r2SCAN run on titanium monoboride (TiB) (I41/amd, #141) finished: magnetic moment = 0.00 μB per atom
r2SCANh run on LiSrP (lithium strontium phosphide) (P63/mmc, #194) finished: magnetic moment = 0.00 μB per atom
r2SCAN run on ytterbium oxide chloride (YbOCl) (R-3m, #166) (remark: the magnetic order is undecided) finished: magnetic moment = 0.33 μB per atom; vs experiment: saturation moment per atom 0.5667 μB (layered trigonal R-3m, single crystal, in a saturating field, in the basal plane, 1.8 K, vibrating sample magnetometry)
r2SCAN run on KAgPdF6 (potassium silver palladium fluoride) (P3m1, #156) finished: magnetic moment = 0.00 μB per atom
r2SCAN+rVV10 run on CsSrBr2Cl (Cmcm) finished: magnetic moment = 0.00 μB per atom
r2SCAN run on BaZnSi (barium zinc silicide) (P-6m2, #187) finished: magnetic moment = 0.00 μB per atom
PBE run on Heusler Ni2TiGa (Fm-3m, #225) finished: magnetic moment = 0.00 μB per atom
r2SCAN run on intermetallic Sc2OsIr (P4/mmm, #123) finished: magnetic moment = 0.00 μB per atom
r2SCANh run on lead(IV) fluoride (PbF4) (I4/mmm, #139) finished: magnetic moment = 0.00 μB per atom
PBE run on diantimony trioxide (Sb2O3) (Cmcm, #63) finished: magnetic moment = 0.00 μB per atom
r2SCAN run on EuYBrF4 (Pmma, #51) (remark: the magnetic order is undecided) finished: magnetic moment = 1.00 μB per atom
r2SCAN+rVV10 run on Bi (P6/mmm) finished: magnetic moment = 0.00 μB per atom
r2SCAN+D4 run on tetrafluorogermane (GeF4) (I-43m, #217) finished: magnetic moment = 0.00 μB per atom
r2SCAN+U run on Rb2YTiCl6 (rubidium yttrium titanium chloride) (P-3m1, #164) finished: magnetic moment = 0.00 μB per atom
r2SCAN+D4 run on silver monoiodide-IV finished: magnetic moment = 0.00 μB per atom
r2SCAN run on K2NaBP2 (C2/m, #12) finished: magnetic moment = 0.00 μB per atom
PBE+U run on CsMn2F6 (cesium manganese fluoride) (Imma, #74) finished: magnetic moment = 1.00 μB per atom
r2SCAN run on Nb3Fe3Be2B (niobium iron beryllium boride) (P-62m, #189) finished: magnetic moment = 0.00 μB per atom
r2SCAN run on LaFe2Si3 (lanthanum iron silicide) (Cmcm, #63) finished: magnetic moment = 0.00 μB per atom
r2SCAN run on LuBiB2O6 (P21/c) finished: magnetic moment = 0.00 μB per atom
HSE06 run on CaZrO3 (R3c) finished: magnetic moment = 0.00 μB per atom
PBE run on SmMn2SiC (Cmcm) (remark: 4f moments left out) finished: magnetic moment = 0.54 μB per atom
r2SCAN run on manganese(IV) fluoride (MnF4) (I41/a, #88) finished: magnetic moment = 0.00 μB per atom
HSEsol run on LuInN2 (lutetium indium nitride) (Pmc21, #26) finished: magnetic moment = 0.00 μB per atom